Computed values

NbTaP2 in P-6m2, no. 187 / PW91 (remark: doubtful) / electronic DOS in a window of about ±0.2 eV centered on the Fermi energy: 0.180 states/eV per atom
TaMoS4 in P-6m2, no. 187, +3% equibiaxial strain in (0001) / PW91 / electronic DOS in a window of about ±0.2 eV centered on the Fermi energy: 0.409 states/eV per atom
MgZnO2 in Pm, no. 6, +2.25% shear deformation between [001] and [010] / GGA-PBEsol / electron effective mass m*: 0.24 m_0
NaLiTa2O6 in Cmmm, no. 65 / GGA-PBE / ρ_calc: 6.787 g/cm³ / avg. NN distance r_NN: 2.086 angstrom / lattice parameter along the a axis: 7.734 angstrom / unit-cell parameter b: 7.774 angstrom / c lattice constant: 3.970 angstrom / ⟨d⟩ from the Ta site to its 6 NNs: 1.991 angstrom
aktashite (Cu6Hg3As4S12) / GLLB-SC / calculated direct band gap: 1.218 eV
FeNi2O4 in Fd-3m, no. 227 / GGA-PBE (remark: doubtful: a missing or small moment may come from starting with too little spin, or none) / cell volume per atom: 10 Å3/atom
WO3 in P4/nmm, +1.5% biaxial strain in the (001) plane / GGA-PBEsol (remark: without LO-TO splitting) / ω_max(Γ): 976 cm⁻¹
Sn3Si5Ge8 in Cm, no. 8, ordered, space group Cm, 50% unlike pairs / GGA-PBE / cell volume per atom: 25 Å3/atom
Ir5Sn7 in I4mm, no. 107 / vdW-DF / cell volume per atom: 22 Å3/atom
AlGaAs2 in F-43m, no. 216 / GGA-PBE / cell volume per atom: 24 Å3/atom
Sc3C2Cl in P-3m1, no. 164 / SevenNet-0 (machine-learned potential) / cell volume per atom: 15 Å3/atom
Li2PdP2O7 in Imma, no. 74 / HSE06@PBE / calculated band gap E_g: 2.7 eV
Nb3N2O3 in Cmc21, no. 36 / MACE-MPA-0 (machine-learned potential) (remark: doubtful: it relaxed to a cell whose proportions differ from the given one's by over 8%) / enthalpy of formation: -1.8 eV per atom
Ba2PSbTe6 in Fm-3m / MACE-MPA-0 (machine-learned potential) / enthalpy of formation: -0.5 eV per atom
Y2InN3 in P-3m1, -2% uniaxial strain along [0001] / HSE06@PBE / calculated band gap E_g: 1.8 eV
ZrSnSe4, ultrathin sheet, lattice fixed to that of TiSnSe4 / GGA-PBEsol / electronic DOS in a window of about ±0.2 eV centered on the Fermi energy: 0.185 states/eV per atom
RuNi2Cd in Fm-3m, no. 225 / SCAN (remark: doubtful) / enthalpy of formation: 0.3 eV per atom
La-123 (Ba2LaCu3O7), under uniaxial strain of -2% in the [001] direction / GGA-PBE / maximum first-shell Cu–neighbour separation r_max: 2.153 angstrom / average lateral strain: 0.463 %
Hf2MoWSi8 in C222, no. 21, lattice fixed to that of Ti2MoWSi8 / WC / electronic DOS in a window of about ±0.4 eV centered on the Fermi energy: 0.299 states/eV per atom
Co4NiGe in P-6m2, no. 187, at 2.5 gigapascals / GGA-PBEsol / electronic DOS in a window of about ±0.2 eV centered on the Fermi energy: 1.313 states/eV per atom / DOS spin polarization near E_F: -60.37 % / highest spin magnetic moment among all atomic sites: 1.474 μB
GaSe, ultrathin sheet, under an in-plane biaxial strain of +1% / GGA-PBEsol / avg. NN distance r_NN: 2.461 angstrom / thickness t measured between outermost atomic centres: 4.775 angstrom / shortest Ga nearest-neighbour distance: 2.443 angstrom / maximum first-shell Ga–neighbour separation r_max: 2.479 angstrom
Eu10RuAu3 in P63/mmc / PBE+U / enthalpy of formation: -0.3 eV per atom
ZrO2 in P42/nmc, no. 137, +3.38% shear deformation between [110] and [001] / GGA-PBE / strain-induced change in total energy: 0.336 meV per atom / shear stress τ: 0.324 GPa
wurtzite AlN in P63mc, no. 186, under uniaxial strain of +1% in the [0001] direction / GGA-PBEsol / cell volume per atom: 11 Å3/atom; vs experimental value: unstrained AlN (P63mc): volume = 10.43 Å³/atom (diffraction)